First-principles data

Crystal & Symmetry & Case & experiment & Functional & Remark & Result \\
\hline
Ti2TlC & P63/mmc & - & - & r2SCAN & - & formation energy per atom -0.7 eV per atom \\
Zn$_{15}$PtO$_{16}$ & Cm & - & - & r2SCAN & - & ρ 6.17 g/cm3; atomisation energy per atom 3.75 eV per atom \\
AgBi$_{3}$ & Imm2 & (011) facet & - & r²SCAN+D4 & - & γ$_{surf}$ 0.4 J/m^2 \\
Ni$_{6}$InTe$_{2}$ & I4mm & - & - & linear response in LDA & - & Stoner factor (maximum value) 0.58 \\
Fe$_{5}$AlSi$_{4}$ & P4/mmm & magnesium at an interstitial site (Mg$_{i}$) & - & r2SCAN & with one Si atom pushed out of its site & insertion voltage for a single Mg atom -3.66 V \\
KLaSi(CN$_{2}$)$_{4}$ & P2$_{1}$2$_{1}$2 & - & - & r²SCAN+rVV10 & - & formation energy per atom -0.6 eV per atom \\
rutile SnO$_{2}$ & P4$_{2}$/mnm & gallium at an interstitial site (Ga$_{i}$) & - & the study of a defect (r²SCAN, against HSE06's band edges) & - & E$_{form}$ (mid-gap Fermi level, growth conditions favoring the defect) -0.71 eV; interstitial E$_{f}$ at E$_{F}$ = E$_{g}$/2 (elemental chemical potential) -1.72 eV \\
BaRu$_{2}$Ge$_{2}$ & Fddd & (111) facet & - & RPBE & - & H adsorption energy (RPBE) -0.798 eV; RPBE adsorption energy of CO -2.34 eV; energy of adsorption of H minus that of CO using the Hammer–Hansen–Nørskov revised PBE (RPBE) functional 1.54 eV \\
RuGe$_{4}$ & I4/mcm & - & - & r2SCAN & - & bulk modulus K 91 GPa \\
orthorhombic LiInS$_{2}$ & - & - & density 3.54 g/cm³ (orthorhombic) & r2SCAN & - & ρ 3.37 g/cm3; E$_{compound}$ − E$_{competing}$ phases -63 meV/atom; atomisation energy per atom 3.61 eV per atom \\
Sc$_{4}$CSe$_{3}$ & Cmmm & - & - & r2SCAN & - & formation energy per atom -1.6 eV per atom \\
CaZnF4 & I41/a & - & highest zone-centre phonon 474 cm⁻¹ (scheelite, single crystal, 300 K, Raman scattering) & r²SCAN+rVV10 & - & IR intensity of the strongest mode 419 km/mol per formula unit; total integrated infrared absorption intensity per unit volume 19.40 km/mol per Å³; IR intensity ratio I$_{max}$/ΣI 29 %; maximum phonon frequency ω$_{max}$ at the Gamma point (no NAC) 484 cm⁻¹ \\
Ni$_{20}$Al$_{3}$B$_{6}$ & Fm$\bar{3}$m & - & - & r2SCAN & - & bulk modulus K 239 GPa \\
CsAlBr4 & Pnma & - & - & r²SCAN+rVV10 & - & magnetic moment per atom 0.0 μB/atom \\
tuite (Ca$_{3}$(PO$_{4}$)$_{2}$) & - & - & - & r2SCAN & - & calculated band gap 6.3 eV \\
Mg$_{15}$SnTe$_{8}$S$_{8}$ & C2 & - & - & HSEsol & - & calculated energy gap including spin-orbit interaction 2.07 eV; ρ 3.33 g/cm3; E$_{compound}$ − E$_{competing}$ phases 92 meV/atom \\